DFT results

At the PBE level, MoFeCo2P2 in P-62m (+3% uniaxial strain along [0001]) shows a volume per atom of 11.7 Å³/atom.
According to GFN1-xTB (tight binding), In3P2As in Pmm2 (+2% biaxial strain in the (001) plane) has a strain-induced change in total energy of 4.187 meV per atom and an avg. in-plane stress (+ = tension) of 1.259 GPa.
According to PBEsol, SiGe in Pmma (-3% biaxial strain in the (010) plane) has a largest Ge–ligand distance in the first coordination shell of 2.400 Å and a strain perpendicular to the (010) plane of 1.948 %.
According to PBEsol, Fe2CoNi in Pmm2 (+2.4% shear strain between [001] and [010]) has a mean density of states in a window of roughly ±0.4 eV centred on E_F of 1.132 states/eV per atom, an electron spin polarization in an energy window around E_F of -23.19 %, a largest on-site spin moment of 2.465 Bohr magnetons, a strain-induced change in total energy of 0.635 meV per atom and a shearing stress of 0.760 GPa.
According to SevenNet-l3i5 (machine-learned potential), Zr6AlSb in C2/m (+2% biaxial strain in the (001) plane, other dimensions held) has a strain-induced change in total energy of 9.832 meV per atom and an avg. in-plane stress (+ = tension) of 3.541 GPa.
At the PBE level, Sn4Ge3C in P-43m shows a volume per atom of 26.1 Å³/atom.
At the MACE-MPA-0+D3(BJ) (machine-learned potential) level, Zr2GeSiO8 in I-4 (-1.2% uniaxial strain along [110]) shows a volume per atom of 10.4 Å³/atom.
Measurements on unstrained GeO2 (P42/mnm) find a volume of 9.20 Å³/atom (diffraction). According to rigid-ion Morse (force field), tetragonal germania (+0.8% biaxial strain in the (001) plane) has a volume per atom of 9.5 Å³/atom.
Measurements on unstrained CdF2 (Fm-3m) find a band gap of 7.8 eV (an indirect gap, at an unstated temperature). At the r2SCAN level, fluorite CdF2 in Fm-3m (+1% biaxial strain in the (111) plane) shows a calculated energy gap of 3.42 eV.
According to optB88-vdW, Zn7S4Se3 in R3m (remark: without LO-TO splitting) has a highest optical phonon frequency at Γ of 334 cm⁻¹.
As measured, LiBr (Fm-3m) has a band gap of 7.9 eV. At the PBE level, B2 lithium bromide shows a calculated E_g (direct) of 3.816 eV.
At the vdW-DF-cx level, AgCoPdSn in Pm shows a volume per atom of 15.8 Å³/atom.
At the PBEsol level, Ga3AlAs3Sb in Cm (+1.6% uniaxial strain along [001]) shows a calculated energy gap of 0.23 eV.
According to PBEsol, ScInGa2Al2N6 in Cm (-0.5% biaxial strain in the (100) plane) has a volume per atom of 12.1 Å³/atom.
At the PBEsol level, FeCoB in Ima2 (+1.5% biaxial strain in the (001) plane, other dimensions held) shows a mean density of states in a window of roughly ±0.2 eV centred on E_F of 0.707 states/eV per atom, an electron spin polarization in an energy window around E_F of -23.58 %, a largest on-site spin moment of 1.979 Bohr magnetons, a strain-induced change in total energy of 7.160 meV per atom and an avg. in-plane stress (+ = tension) of 8.742 GPa.
When WSe2 (P63/mmc) is measured, the Young's modulus is 258.6 GPa (monolayer). According to rVV10, 2H-tungsten diselenide has a Hill-averaged shear modulus G_H of 33.43 GPa, an E_Hill of 82.40 GPa, a C11 of 173.9 GPa, a C12 of 37.65 GPa and a C13 of 14.28 GPa.